Computed values

When LaYNi2O6 (P4/mmm) is calculated with PBE, the density of states within about 0.2 eV of the Fermi level is 0.238 states/eV per atom.
When Pt2CuAl6 (I4/mmm) (-0.75% (001) biaxial strain) is calculated with PBE, the density of states within about 0.2 eV of the Fermi level is 0.362 states/eV per atom, the energy relative to the unstrained cell is 0.756 meV/atom and the mean in-plane stress, positive in tension is -1.046 GPa.
When Nb (Im-3m) (at 2 GPa) is calculated with BLYP, the density of states within about 0.2 eV of the Fermi level is 1.630 states/eV per atom and the mean Fermi velocity is 5.282 10⁵ m/s.
When TiTaC2 (R-3m) is calculated with PBE, the density of states within about 0.2 eV of the Fermi level is 0.295 states/eV per atom and the mean Fermi velocity is 6.839 10⁵ m/s.
We ran PBE on rock-salt LaSb (remark: doubtful) and found that its density of states within about 0.2 eV of the Fermi level is 0.133 states/eV per atom.
When Sn2CGe (R3m) (+2.25% equibiaxial strain in (0001), other strain components zero) is calculated with revPBE, the density of states within about 0.2 eV of the Fermi level is 0.170 states/eV per atom.
We ran WC on GaAlO3 (Pm-3m) and found that its density of states within about 0.2 eV of the Fermi level is 0.438 states/eV per atom.
When MnCo3 (P4/mmm) (+2% equibiaxial strain in (001), other strain components zero) is calculated with r²SCAN+rVV10, the density of states within about 0.2 eV of the Fermi level is 0.760 states/eV per atom, the mean Fermi velocity is 2.905 10⁵ m/s, the spin polarisation near the Fermi level is -61.67 % and the largest spin moment on one atom is 3.412 μB. Experiment gives unstrained Co0.75Mn0.25 (alloy, Fm-3m) an ordered moment of 0.6 μB (for Co, average moment).
We ran PBEsol on YAgSn (P-62m) and found that its density of states within about 0.2 eV of the Fermi level is 0.160 states/eV per atom, its shear modulus (Hill average) is 45.45 GPa, its Young's modulus (Hill average) is 115.5 GPa, its elastic constant C11 is 133.1 GPa, its elastic constant C12 is 49.42 GPa and its elastic constant C13 is 64.89 GPa.
When EuGe2-type BaSi2 (-1.5% (0001) biaxial strain) is calculated with revPBE, the density of states within about 0.2 eV of the Fermi level is 0.295 states/eV per atom, the mean Fermi velocity is 5.554 10⁵ m/s, the energy relative to the unstrained cell is 4.150 meV/atom and the mean in-plane stress, positive in tension is -1.821 GPa.
We ran LAK on SrZnAl2As (P3m1) and found that its density of states within about 0.2 eV of the Fermi level is 0.243 states/eV per atom.
We ran PBEsol on TiCr3Al2C2 (P3m1) (+1.2% uniaxial strain along [11-20]) and found that its density of states within about 0.2 eV of the Fermi level is 0.596 states/eV per atom, its energy relative to the unstrained cell is 1.574 meV/atom and its uniaxial stress, positive in tension is 3.673 GPa.
When WTiCN (P2/m) is calculated with r²SCAN, the density of states within about 0.2 eV of the Fermi level is 0.503 states/eV per atom.
When HfOs (Pm-3m) (+1% biaxial strain in the (111) plane) is calculated with r²SCAN, the density of states within about 0.2 eV of the Fermi level is 0.128 states/eV per atom.
When ZrVW (Imma) is calculated with PW91, the density of states within about 0.2 eV of the Fermi level is 1.178 states/eV per atom.
When Ca2Cd6SiGe (P4mm) (-1.6% [001] uniaxial strain) is calculated with PBEsol (remark: doubtful), the density of states within about 0.2 eV of the Fermi level is 0.334 states/eV per atom and the energy relative to the unstrained cell is 1.116 meV/atom.